First-principles data

Within DFT-PBE, the GeNiSi (110) surface (F-43m) (5.9 Å film) is found to have a mean distance to the closest neighbouring atom of 2.392 Å, a slab thickness between the outermost nuclei of 4.322 Å and a shortest interatomic distance of 2.324 Å. TiPtSe2Te2 (P3m1) was studied in rev-vdW-DF2, where its DOS within ~0.4 eV of EF equals 0.402 states/eV per atom. Co3Ti3Si2Ge (P-6) was studied in SCAN, where its net spin moment equals 0.16 μB per atom. Within DFT-PBEsol, the (10-10) surface of w-BN (P63mc) (4.4 Å film) is found to have a mean distance to the closest neighbouring atom of 1.418 Å, a slab thickness between the outermost nuclei of 3.966 Å and a shortest interatomic distance of 1.418 Å. the Zn2SrAsSb (11-20) surface (P3m1) (6.5 Å film) was studied in DFT-PBEsol, where its surface energy σ equals 0.56 J/m^2. Within PET-MAD-S 1.6 (machine-learned potential), MoWC (P21/c) is found to have a bulk modulus B0 of 296 GPa. Within DFT-PBE, the neutral point defect Vac_Ga (site 2 of 2) in AlGa2InO6 (R3) (40-atom cell) is found to have a total spin magnetic moment of the cell of 3 Bohr magnetons and a largest local spin magnetic moment μ_spin of 0.409 Bohr magnetons. As measured, Y2O3 (cubic, Ia-3) has a mean surface energy of 1.66 J/m² (surface enthalpy). The (0001) surface plane of yttrium oxide (Y2O3) (R-3c) (10.1 Å film) was studied in DFT (LDA) (remark: doubtful: it includes the strain energy of another functional's geometry), where its surface energy σ equals 1.68 J/m^2. the hexagonal germanium dioxide (0001) surface (11.4 Å film) was studied in DFT-r2SCAN, where its E_vac − E_VBM equals 8.70 eV. A neutral Sb vacancy (site 1 of 2) in GeSb2SeTe3 (R3m) (28-atom cell, from the pure elements) was studied in DFT-PBE (remark: doubtful: it includes the strain energy of another functional's geometry), where its formation energy equals 1.42 eV. When Si3N4 (amorphous) is measured, the electron affinity is 2.1 eV. the β-silicon nitride (0001) surface (P63/m) (5.8 Å film) was studied in BLYP, where its electron affinity equals 3.51 eV. The (11-20) surface of α-GeTe (R3m) (6.3 Å film) was studied in GLLB-SC, where its calculated lowest direct bandgap equals 1.135 eV. the SnCuNiCo (010) surface (P21/m) (6.4 Å film) was studied in DFT-PBE, where its mean distance to the closest neighbouring atom equals 2.521 Å, its slab thickness between the outermost nuclei equals 4.769 Å and its shortest interatomic distance equals 2.354 Å. A neutral Zr vacancy in Sr2ZrTiO6 (I4/m) (40-atom cell, from the pure elements) was studied in DFT-PBEsol, where its formation energy equals 15.87 eV. Within DFT-PBE, NaCl-type rubidium hydride is found to have a static relative permittivity of 8.9. Within optB88-vdW, the neutral point defect Sn_i in Ge3Sn (P-4m2) (32-atom cell) (remark: doubtful: a label or description may not fit the structure that was computed) is found to have a DOS within ~0.4 eV of EF of 0.108 states/eV per atom. When MoWS2Se2 (alloy, P63/mmc) is measured, the optical gap is 1.74 eV (nanostructure, UV-Vis absorbance). Within DFT-PBE, MoWS2Se2 (P3m1) is found to have a calculated width of the largest electronic gap close to EF of 0.644 eV and a calculated ε(lowest unoccupied) − ε(highest occupied) of 0.644 eV. The point defect Pd_Ni in Ni2Al3 (R-3m) (7.14% Pd) was studied in DFT-r2SCAN, where its DOS within ~0.4 eV of EF equals 0.634 states/eV per atom. The neutral point defect Vac_In in Al2GaInN4 (P-42m) (64-atom cell, from the pure elements) was studied in DFT-r2SCAN, where its formation energy equals 5.77 eV. SrPbHfTiO6 (I-4) was studied in DFT-HSE06 (remark: doubtful: it includes the strain energy of another functional's geometry), where its energy relative to the composition-weighted average of Sr2HfTiO6 and Pb2HfTiO6 in their I4/m forms equals -0.656 meV per atom. Within PBE+D3, the AgNaO (110) surface (I4/mmm) (19.9 Å film) is found to have an electron affinity of 2.36 eV. As measured, NiSi (Pnma) has a work function of 4.84 eV (approximate value). The (100) surface of MnP-type NiSi (Pnma) (5.0 Å film) was studied in DFT-PBEsol, where its E_vac − EF equals 4.80 eV. Within PET-OMAD-S (machine-learned potential), In2ScYN4 (C2/m) is found to have a cell volume per atom of 12.6 Å³ per atom. Within DFT-PBEsol, the neutral point defect P_Al in AlGa2P3 (Imm2) (30-atom cell, from the pure elements) is found to have a formation energy of 3.05 eV.